Calculated properties

* scheelite-type LuVO₄ in No. 88, substitutional Se impurity at the O site, 12.5% Se-doped: r²SCANh+SOC computed max. energy gap near E_F 2.163 eV, computed electronic gap between occupied and empty levels 2.163 eV [lab value: undoped LuVO4 (I41/amd): band gap 3.79 eV (normal-incidence reflectance maximum)]